First-principles data

| compound | space group | case | method | remark | calculated bandgap energy [eV] | experiment |
|---|---|---|---|---|---|---|
| HfZrRu<sub>3</sub>N<sub>5</sub> | Imm2 | - | revPBE | - | 0.00 | - |
| Ga<sub>4</sub>P<sub>2</sub>AsSb | P-42m | with the lattice vectors of In<sub>4</sub>P<sub>2</sub>AsSb | PBE0 | doubtful: the run may have ended in a false, metastable or unconverged electronic or spin state | 0.00 | - |
| diamond (carbon) | - | - | GW (G₀W₀@LDA) | - | 5.66 | band gap 5.47 eV (diamond II) |
| ScTeCl | - | sheet | r2SCAN | - | 2.36 | - |
| ZrSnSe<sub>4</sub> | P-4m2 | - | r2SCAN | - | 0.00 | - |
| Pb<sub>2</sub>MgBr<sub>6</sub> | P-3m1 | with the lattice vectors of Ba<sub>2</sub>MgBr<sub>6</sub> | HSE06@PBE | - | 3.79 | - |
| B2 TiRu | - | external pressure of 4 GPa | r2SCAN | - | 0.00 | TiRu (B2, Pm-3m) at ambient pressure: band gap 0 eV (a metal, no gap) |
| Sr<sub>2</sub>HfO<sub>4</sub> | I4/mmm | with the lattice vectors of Sr<sub>2</sub>TiO<sub>4</sub> | PBEsol | - | 3.95 | - |
| Ta2O5 | Pmmn | - | PBEsol | - | 2.14 | Ta2O5 (phase not stated): band gap 4.0 eV |
| NaCl-type strontium sulfide | - | external pressure of 4.5 GPa | TASK | - | 3.83 | SrS (face-centred cubic, Fm-3m) at ambient pressure: band gap 4.3 eV |
| ordered NbAs<sub>0.75</sub>P<sub>0.25</sub> | P1 | P1 ordered phase, 50% dissimilar pairs | HSE06 | - | 0.00 | - |
| strontium titanate | P6<sub>3</sub>/mmc | - | HSE06 | - | 3.30 | SrTiO3 (perovskite): band gap 3.2 eV (n-type anode, band-gap light photon energy) |
| PbCdSeTe | R3m | -1.5% uniaxial strain along [11-20] | LDA | - | 0.00 | - |
| monoclinic lithium zirconate | C2/c | - | PBEsol | - | 3.86 | smallest direct gap 5.5 eV (powder, UV-vis diffuse reflectance) |
| CdI2-type hafnium disulfide | - | (0001) biaxial strain, ε<sub>∥</sub> = +3%, ε<sub>⊥</sub> = 0 | PBE | - | 1.04 | unstrained HfS2 (P-3m1): band gap 1.9 eV |
| Au2PbSnO4 | P-3m1 | at 2.5 GPa | PW91 | - | 0.00 | - |